Formula & Symmetry & Case & Method & Remark & Result & lab value \\
\hline
ZrGa & Pnma & - & revTPSS & doubtful: it includes the strain energy of another functional's geometry & formation enthalpy -0.74 eV/atom & - \\
MoSTe & Cm & - & PBE0@PBE & - & computed smallest valence-to-conduction band gap at the same k-point 2.119 eV & - \\
F2OSn2 & C2/m & (001)-plane biaxial strain: +1% & LDA & - & electron effective mass m* 0.69 m_0 & - \\
ordered Ge0.5Si0.5O2 & P21 & - & PBEsol & doubtful & ⟨d⟩ from the Ge site to its 4 NNs 1.737 Å & - \\
GeHfO4 & Cmmm & - & SevenNet-l3i5+D3(BJ) (machine-learned potential) & without LO-TO splitting & highest optical phonon frequency at Γ 776 cm-1 & - \\
LaRh3 & R-3m & at 12 GPa & SCAN & - & mean density of states in a window of roughly ±0.4 eV centred on EF 0.835 states/eV per atom & - \\
CHfN4Ti4 & R3m & - & PET-OMat-S (machine-learned potential) & without LO-TO splitting & highest optical phonon frequency at Γ 648 cm-1 & - \\
BaCaGe2O6 & P4/mmm & - & rigid-ion Morse (force field) & - & VRH shear modulus G 102.8 GPa; E_Hill 262.8 GPa; elastic constant C11 279.6 GPa; elastic constant C12 171.2 GPa; elastic constant C13 155.0 GPa; elastic constant C33 261.2 GPa & - \\
hexagonal SnTi3 & - & at 6 GPa & WC & - & mean density of states in a window of roughly ±0.2 eV centred on EF 0.984 states/eV per atom & - \\
Fe3Mn2Ni7 & Fmmm & (001)-plane biaxial strain: +1% & LDA & - & magnetic moment 1.39 μB per atom & - \\
Cr2Nb2C3Sn & P63/mmc & - & PBE & - & V/N 12.4 A^3/atom & - \\
fcc Fe & Fm-3m & - & SevenNet-0 (machine-learned potential) & not the ground state & VRH shear modulus G 53.96 GPa; E_Hill 108.1 GPa; elastic constant C11 48.50 GPa; elastic constant C12 29.99 GPa; elastic constant C44 138.6 GPa; Poisson's ratio from the Hill-averaged bulk and shear moduli 0.002 & Young's modulus = 120 GPa (austenite (fcc), 1185 K, dynamic technique), C11 = 154 GPa (fcc, 1428 K), C12 = 122 GPa (γ (fcc), single crystal, 1428 K, adiabatic, approximate), C44 = 77 GPa (γ (fcc), single crystal, 1428 K, adiabatic, approximate); Fe (Im-3m): Poisson's ratio = 0.3 (298 K); Fe (α, Im-3m): shear modulus = 82 GPa (293 K) \\
ordered Hf0.2Ti0.8N & I4/m & - & WC & - & mean density of states in a window of roughly ±0.2 eV centred on EF 0.444 states/eV per atom & - \\
BaNi2P2 & I4/mmm & (001)-plane biaxial strain: -1% & r2SCAN & - & mean density of states in a window of roughly ±0.2 eV centred on EF 0.700 states/eV per atom & - \\
Ba2MnMoO6 & Fm-3m & at 4 GPa & HSE06 & - & maximum atom-resolved spin moment 4.108 μB & Ba2MnMoO6 (cubic rock-salt-ordered double perovskite, Fm-3m) at ambient pressure: ordered moment = 4.04 μB (powder, for Mn, neutron diffraction) \\
F8MgMn3 & Immm & - & MACE-MPA-0 (machine-learned potential) & - & VRH shear modulus G 29.96 GPa; E_Hill 80.36 GPa; Poisson's ratio from the Hill-averaged bulk and shear moduli 0.341; polycrystalline longitudinal sound velocity 5.939 km s⁻¹; shear sound speed (polycrystalline) 2.917 km s⁻¹; Debye temperature from elastic constants 410.6 K & - \\